First-principles data

When Hf3SnH (space group Pm-3m, cubic) is calculated with LDA, the formation energy is -0.44 eV/atom.
When Nb3Pd2 (space group I4/mmm, tetragonal) is calculated with PET-OMat-S (machine-learned potential), the formation energy is -0.23 eV/atom.
We ran HSE06 on Ta2N (space group P-31m, trigonal) and found that its formation energy is -1.04 eV/atom. In the lab, it shows a formation enthalpy of -270.7 kJ/mol, or -0.9352 eV/atom (298.15 K, combustion bomb calorimetry).
When BaAlGaTe4 (space group P-42m, tetragonal) is calculated with PBEsol, the formation energy is -0.81 eV/atom.
We ran PBEsol on AgZnPO4 (space group I-4, tetragonal) and found that its formation energy is -1.64 eV/atom.
We ran r2SCAN on Ca3MgCuAg (space group I4/mmm, tetragonal) and found that its formation energy is -0.10 eV/atom.
When MgTaN2 (space group R-3m, rhombohedral) is calculated with PBEsol, the formation energy is -1.21 eV/atom.
When Sc2ZrN (space group Immm, orthorhombic) is calculated with r2SCAN, the formation energy is -1.02 eV/atom.
We ran PBEsol+D3 on BaCaTe2 (space group P4/mmm) and found that its formation energy is -1.73 eV/atom.
When V4ZnC2Sb (space group P-6m2) is calculated with r2SCAN, the formation energy is -0.36 eV/atom.
When TiO (space group P-6m2, hexagonal) is calculated with PBEsol, the formation energy is -2.62 eV/atom. Experimentally, TiO (phase not stated) has a formation enthalpy of -542.7 kJ/mol (298.15 K).
We ran r2SCAN+rVV10 on Pb2ZnO2I2 (space group C2/m) and found that its formation energy is -1.25 eV/atom.